Calculated properties

Crystal; Symmetry; System; measured; Functional; Remark; Result
hcp Ti; -; [11-20] axis strained uniaxially by +1.5%; unstrained Ti (P63/mmc): volume = 17.64 Å³/atom (diffraction); GGA-PBEsol; -; volume 16.7 Å³ per atom
Cs2ClBr; P4/mmm; +3.6% biaxial strain in the (001) plane; -; GW (G0W0@LDA); -; theoretical Eg^dir 6.861 eV
CsCl; Pm-3m; -1.5% biaxial strain in the (110) plane; CsCl (Pm-3m): highest zone-centre phonon = 101 cm⁻¹ (film, far-infrared transmission); AM05; without LO-TO splitting; highest optical phonon frequency at Γ 99 1/cm
GaSBr; Pmmn; -3.6% uniaxial strain along [010]; -; DFT-LDA; -; "strain energy 6.502 meV per atom; uniaxial stress σ (positive in tension) -2.614 GPa"
Sc2GaAlO6; R3; -; -; GGA-PBEsol; -; "mass per unit volume 4.600 g cm⁻³; ⟨dNN⟩ 1.938 angstrom; a-axis length 5.123 angstrom; lattice constant c 13.47 angstrom; ⟨dNN⟩ (Sc site, 6-fold coordination) 2.118 angstrom"
Eu2OTe; R-3m; -; -; GGA-PBE; -; "a-axis length 4.004 angstrom; lattice constant c 20.81 angstrom; mass per unit volume 7.716 g cm⁻³; ⟨dNN⟩ 2.786 angstrom; minimum first-shell distance around O 2.664 angstrom; longest O–neighbour distance in the first coordination sphere 2.664 angstrom"
Ca3SnO; Pm-3m; cell parameters taken from Sr3SnO; -; GGA-PBE; doubtful: the gap is so narrow that the bands may be crossed or inverted; theoretical Eg^dir 0.134 eV
FeSe; -; sheet; -; GGA-PBE; doubtful; work function Φ 4.36 eV
Si2CO6; C222; -; -; MACE-MPA-0 (machine-learned potential); without LO-TO splitting; highest optical phonon frequency at Γ 1206 1/cm
TaNb2CN2; Immm; -1.5% biaxial strain in the (001) plane; -; GGA-PBE; -; "average DOS within approximately ±0.2 eV of the Fermi level 0.425 states/eV per atom; strain energy 9.087 meV per atom; mean in-plane stress (negative in compression) -8.921 GPa"
TaVMoSi6; P2; external pressure of 6 GPa; -; PW91; -; average DOS within approximately ±0.2 eV of the Fermi level 0.400 states/eV per atom
HfNbO4; Pc; cell parameters taken from HfVO4; -; r2SCAN meta-GGA; -; average DOS within approximately ±0.4 eV of the Fermi level 0.397 states/eV per atom
CuAu-ordered GaInP2; -; +2.4% biaxial (001) strain at constant perpendicular cell length; unstrained GaInP2 (alloy, F-43m): band gap = 1.9 eV (295 K); GGA-PBE; -; theoretical Eg^dir 0.767 eV
CoNi2F6; P4_2/mnm; -; -; r2SCAN meta-GGA; -; largest single-site spin moment (m_max) 2.750 μB
CSi9; R3m; -; -; GGA-PBE; -; ΔEf 0.19 eV per atom
2H-CuInO2; -; -; -; HSE06 hybrid DFT; -; theoretical Eg^dir 2.633 eV
Sr2LaTaO6; P4/mmm; -; -; GGA-PBEsol; doubtful: it includes the strain energy of another functional's geometry; ΔEf -2.91 eV per atom
Ba2HfS4; I4/mmm; +1.5% biaxial strain in the (100) plane; -; PET-MAD-S 1.6 (machine-learned potential); -; "strain energy 4.985 meV per atom; mean in-plane stress (negative in compression) 1.882 GPa"
Ge2PbC3; -; sheet; -; GGA-PBE; doubtful; work function Φ 3.87 eV
NaLiAl2O4; Pc; biaxial ε∥ = +2%, (100) plane; -; HSE06@PBE; -; theoretical Eg 5.51 eV
HfZr3O8; Amm2; -; -; HSE06@PBE; -; theoretical Eg 6.18 eV
CdHg4S4Te; R3m; -; -; Stillinger-Weber (force field); -; lowest optical phonon frequency at Γ (imaginary shown as negative) 29.02 1/cm
SrO; P6_3/mmc; wurtzite starting geometry; -; MS2; doubtful: it includes the strain energy of another functional's geometry; relative energy E_rel (reference: P63/mmc structure) -12.16 meV per atom
In2Ga2AlN5; C222; -; -; GGA-PBE; -; total energy with respect to the Imm2-ordered phase -0.248 meV per atom
TiPtSi; F-43m; -; -; optB88-vdW; without LO-TO splitting; highest optical phonon frequency at Γ 281 1/cm
Si2GeSn; P-4m2; -; -; DFT-LDA; -; volume 23.5 Å³ per atom
Ge4STe3; Pm; -; -; GGA-PBE; doubtful: it includes the strain energy of another functional's geometry; ΔEf -0.11 eV per atom
InGaNAs; R3m; -; -; optB88-vdW; -; theoretical Eg 0.00 eV
Ni2AsBr; P3m1; at 4 GPa; -; rVV10; -; theoretical Eg 0.00 eV
Mo2SSe3; -; isolated sheet, biaxial in-plane strain ε = +1.5%; -; GGA-PBEsol; -; theoretical Eg^dir 1.472 eV
WMoS2Se2; Cm; +0.75% biaxial strain in the (100) plane; -; r2SCAN+rVV10; doubtful; electron effective mass 0.94 m₀
Hf3ZrO8; P-42m; -; -; GGA-PBE; doubtful: it includes the strain energy of another functional's geometry; ΔEf -3.49 eV per atom